Calculated properties

crystal	space group	case	method	remark	result	measured
InMg	P4/mmm	-	GGA-PBEsol	-	lowest Γ-point phonon frequency excluding acoustic modes (imaginary reported as negative) 138.1 cm^-1	-
cesium gold fluoride Cs₂AuF	R3̄m	-	r²SCAN	-	mean atomic volume 35.6 Å³/atom	-
zinc gallium tin nitride ZnGa₂SnN₄	I4̄	-	r²SCAN	-	lattice constant a 4.644 Å; c 9.213 Å; D_calc 6.345 g cm⁻³; mean distance to the closest neighbouring atom 1.980 Å	-
zinc telluride ZnTe	-	-1.2% uniaxial strain along [110]	r²SCAN	-	mean atomic volume 28.4 Å³/atom	unstrained ZnTe (F-43m): volume = 28.08 Å³/atom (diffraction)
intermetallic TaNb₂Hg₆In₃	Cmmm	-	r²SCAN	-	mean atomic volume 22.9 Å³/atom	-
hafnium sulfide HfS₂	R3̄m	-	PET-MAD-S 1.6+D3(BJ) (machine-learned potential)	-	mean atomic volume 22.8 Å³/atom	-
tin lead telluride Sn₂PbTe₃	P6₃22	-	DFT-LDA	doubtful: it includes the strain energy of another functional's geometry	energy relative to the composition-weighted average of PbTe and SnTe in their P63/mmc forms 4.078 meV per atom	-
SnPb5Te6	P-31m	-	r²SCAN	-	mean atomic volume 35.1 Å³/atom	-
Zn₂Ge₂P₃As	C2	-	r²SCAN+SOC	-	E_form -0.27 eV/atom	-
Zr₃S₂Se₄	P3̄m1	-	r²SCAN	-	calculated Eg^dir 1.001 eV	-
PbZn4S2Se3	R3m	-	r²SCAN+rVV10	-	me* 0.98 m₀	-
intermetallic LiY₄Zn₂Al	R3̄m	-	r²SCAN	-	electrical resistivity at 300 K 84.4 μΩ cm	-
SnWS₂Se₂	P6̄m2	-	HSE	doubtful: it includes the strain energy of another functional's geometry	E_form -0.31 eV/atom	-
barium strontium tin sulfide Ba₃Sr₂SnS₆	C2	-	GGA-PBEsol	-	Debye temperature derived from elastic moduli 267.1 K	-
Rh₃Pd₃Zn₃InGa₂	Cmm2	at 8 GPa	r²SCAN	-	mean atomic volume 13.7 Å³/atom	-
intermetallic AuAl	P2₁3	on the lattice of PtAl	r²SCAN+SOC	-	N(E) within ~0.2 eV of EF 0.163 states/eV per atom	-
YLu3S8	P1	-	GGA-PBEsol	-	harmonic average of the effective mass of holes over crystal directions 0.796 m₀	-
lead oxide Pb₃O₄	Pbam	-	HSE	-	calculated energy gap 1.89 eV	Pb3O4 (red lead, P42/mbc): band gap = 2.25 eV
magnesium mercury selenide Mg₃HgSe₄	R3̄m	-	HSEsol	-	calculated Eg^dir 1.274 eV	-
CaNbNO₂	P4mm	-	SCAN+rVV10	-	mean atomic volume 13.4 Å³/atom	-
lutetium niobium nitride LuNbN₂	P6₃/mmc	-	rev-vdW-DF2	doubtful: the gap is so narrow that the bands may be crossed or inverted	calculated Eg^dir 0.189 eV	-
Zn₃PI₃	Pm	-	MS-PBEl	-	calculated energy gap 2.35 eV	-
CdSnSe	P3m1	-	MACE-MPA-0 (machine-learned potential)	-	mean atomic volume 27.3 Å³/atom	-
intermetallic CaAg₃Ga₂	Cmmm	+2% biaxial strain in the (001) plane	r²SCAN-L	-	N(E) within ~0.2 eV of EF 0.362 states/eV per atom; ⟨σ∥⟩ (tension positive) 2.208 GPa	-